Computed values

Crystal & Symmetry & System & Functional & Remark & Result & measured \\
\hline
CsCu₄Se₃ & P4/mmm & - & r²SCAN+rVV10 & - & ρ_calc 6.30 g/cm3; formation energy with respect to competing phases 20 meV per atom; atomization energy per atom 3.64 eV atom⁻¹; N(EF) 0.42 per eV per atom & - \\
Li₃TaS₄ & I4̄2m & - & HSE06 hybrid DFT & - & cell volume per atom 22 Å3/atom & - \\
KCr₂P₂ & I4/mmm & - & r²SCAN+rVV10 & - & magnetization M 0.0 μB/atom & - \\
Re₂OsC & P6̄m2 & - & r2SCAN meta-GGA & - & cell volume per atom 12 Å3/atom & - \\
RbAg2VSe4 & I-42m & - & r²SCAN+rVV10 & - & enthalpy of formation -0.6 eV atom⁻¹ & - \\
Li4IrO4 & Cm & - & r2SCAN meta-GGA & - & ρ_calc 5.31 g/cm3; formation energy with respect to competing phases 185 meV per atom; atomization energy per atom 4.28 eV atom⁻¹; N(EF) 0.21 per eV per atom & - \\
K5Ba2MnSi2 & Amm2 & - & r2SCAN meta-GGA & - & enthalpy of formation -0.2 eV atom⁻¹ & - \\
Cs2NaCrF6 & R-3m & - & DFT (PBE) & - & calculated minimum direct band gap 2.33 eV & - \\
NaSbTe₂ & P6₃mc & - & r2SCAN meta-GGA & - & calculated VBM–CBM gap 0.9 eV & NaSbTe2 (alloy, Fm-3m): band gap = 0.47 eV \\
NaBaGaH6 & F-43m & - & HSE06 hybrid DFT & - & calculated minimum direct band gap 2.96 eV & - \\
Er₂Ir₅B₂ & R3̄m & - & DFT (PBE) & - & enthalpy of formation -0.7 eV atom⁻¹ & - \\
KBiF₆ & R3̄ & spin-unpolarized & r2SCAN meta-GGA & - & ρ_calc 3.96 g/cm3; atomization energy per atom 3.42 eV atom⁻¹ & - \\
KCrVF₆ & F4̄3m & - & r²SCAN+U & - & ρ_calc 3.36 g/cm3 & - \\
CdFeO₃ & Pnma & - & r2SCAN meta-GGA & - & calculated VBM–CBM gap 0.0 eV & - \\
GdCo₂P₂ & I4/mmm & - & r2SCAN meta-GGA & - & magnetization M 1.7 μB/atom & - \\
MnFe₂O₂F₄ & P4₂/mnm & - & a study of an altermagnet's splitting in HSE06 (with r²SCAN+U's k-mesh correction) & from a coarse k-mesh & average altermagnetic spin splitting (HSE06) 0.220 eV & - \\
Al3BO6 & P21 & - & HSE06 hybrid DFT & - & enthalpy of formation -3.0 eV atom⁻¹ & - \\
Ba3La2As4 & P63/mcm & - & r2SCAN meta-GGA & - & cell volume per atom 34 Å3/atom & - \\
Ba₂BiF & R3̄m & - & r2SCAN meta-GGA & - & enthalpy of formation -2.0 eV atom⁻¹ & - \\
La₄Co₂Cu₅Si₈ & P4̄2m & - & r2SCAN meta-GGA & - & largest local moment 1.49 Bohr magnetons; magnetization 0.01 T; unsigned degree of spin polarisation at EF 5 %; ferromagnetic stabilization energy relative to the lowest competing magnetic order -2 meV per magnetic atom & - \\
KFe₂Se₃ & Cmcm & - & r2SCAN meta-GGA & - & largest local moment 3.19 Bohr magnetons; magnetization 0.00 T; ferromagnetic stabilization energy relative to the lowest competing magnetic order -467 meV per magnetic atom & ordered moment = 2.1 μB (for Fe, give or take 0.1, at 5 K, by neutron diffraction, on a polycrystal) \\
Ti2SnB & P63/mmc & - & the RPA on formation and cohesion (on PBEsol's orbitals) & - & atomisation energy per atom within the random phase approximation (RPA) 4.87 eV atom⁻¹ & - \\
KVCl₃ & P6₃/mmc & - & DFT (PBE) & - & magnetization M 0.0 μB/atom & - \\
Cs₃NiO₆ & Cm & - & the learned potential PET-OMATPES, at its own relaxed structure and not DFT's & - & equilibrium volume predicted by a machine-learned interatomic potential 22.71 Å3/atom; E_f (MLIP energies, MLIP-relaxed geometries) -1.055 eV atom⁻¹; machine-learned force field energy above the hull of competing phases at MLFF-optimised geometries 37 meV per atom & - \\
ilmenite NaNbO₃ & - & - & HSE06 hybrid DFT & - & enthalpy of formation -2.6 eV atom⁻¹ & NaNbO3 (Pbcm): formation enthalpy = -1315.9 kJ/mol (298 K) \\
Cr₂Pt₄Ge & I4/mmm & - & DFT (PBE) & - & largest local moment 2.52 Bohr magnetons; magnetization 0.00 T; unsigned degree of spin polarisation at EF 0.0 %; ferromagnetic stabilization energy relative to the lowest competing magnetic order -392 meV per magnetic atom & - \\
CsCrF₃ & P3₁21 & - & r²SCAN+rVV10 & - & cell volume per atom 16 Å3/atom & - \\
Rb3BAs2 & C2/c & - & G₀W₀@r²SCAN & - & minimum direct G0W0 band gap (r2SCAN starting point) 3.23 eV; Eg,dir − Eg (G0W0 on r2SCAN) 0.40 eV & - \\
Cs₁₈Cu₅O₆Te₆ & P1 & - & r2SCAN meta-GGA & - & enthalpy of formation -1.2 eV atom⁻¹ & - \\
Ba3Nb2O8 & R-3 & - & r2SCAN meta-GGA & - & formation energy with respect to competing phases 24 meV per atom & - \\
B2 CoAl & Pm-3m & - & r2SCAN meta-GGA & - & shear modulus G 136 GPa; modulus of elasticity 326 GPa & Young's modulus = 294 GPa (B2) \\
Y2ScC4S & Imm2 & - & PBEsol, quasi-harmonic to first order & - & orientationally averaged linear TEC α at T = 300 K (GGA-PBEsol) 10.3 ×10⁻⁶ K⁻¹; average αL (PBEsol, 300–1000 K) 11.6 ×10⁻⁶ K⁻¹; average Grüneisen parameter at 300 K (PBEsol) 1.60 & - \\